## Sr2ZrSnO6 (I4/m), -0.8% uniaxial strain along [001]
PBEsol results
remark: without LO-TO splitting
highest phonon wavenumber at q = 0 (without LO–TO splitting): 788 cm^-1

## AgCrSSe (R3m), with the lattice vectors of NaCrSSe
mBJ results
maximum site-projected spin moment: 2.853 μB

## Mn2PtNi (Pmmm), (001) plane strained biaxially by +1%
LDA results
remark: doubtful
computed E_gap: 0.00 eV

## Zr3TiO8 (P-4m2)
SCAN results
computed E_gap: 2.69 eV

## AlBN2 (P-4m2)
PBEsol results
V/N: 8.1 Å3/atom

## Li2MgPb (P63/mmc)
PBEsol results
V/N: 22.1 Å3/atom
experiment: Li2MgPb (Fm-3m): volume 19.49 Å³/atom (diffraction)

## Sc2BiSbSe4Te2, sheet, +2% biaxial strain in its plane
r2SCAN results
orientationally averaged effective hole mass (harmonic average): 0.425 m_e

## orthorhombic perovskite BaTiO3, (010) plane strained biaxially by -1%
HSE06 results
computed minimum direct band gap: 3.961 eV
experiment: unstrained BaTiO3 (tetragonal, P4mm): smallest direct gap 3.13 eV (single crystal, 298 K, from k^2 extrapolation, optical absorption edge)